Simulation summary

Ag2HgSiSe2S2 in C2; an optimally tuned hybrid with spin-orbit coupling; computed E_g 1.56 eV
Sc3Se4 in Cmmm, (201) facet; r2SCAN; E_vac − E_F 3.82 eV
Th5Sn4 in P63/mcm; r2SCAN+rVV10; hyperbolic bandwidth 0.00 eV; C* 3; lightness L* 80; redness (a*) -2; b* 2; minimum plasma frequency over polarization directions 1.99 eV
Ce2ThO6 in Immm; r2SCAN; E_f -3.87 eV atom⁻¹
holmium chromate(V) in I41/amd; r2SCAN+U, at 300 K with vibrations; r2SCAN+U volume at 300 K including vibrational effects 13.04 Å³ per atom; vs experimental value: volume 13.21 Å³/atom (diffraction)
TiNb5C5 in C2/m; r2SCAN; net magnetic moment μ 0.00 μB/atom
SrMg4Pd in Pmma; r2SCAN; E_f -0.32 eV atom⁻¹
Mg2Si2As3P in C2; r2SCAN; electronic contribution to the dielectric constant from r2SCAN 8.46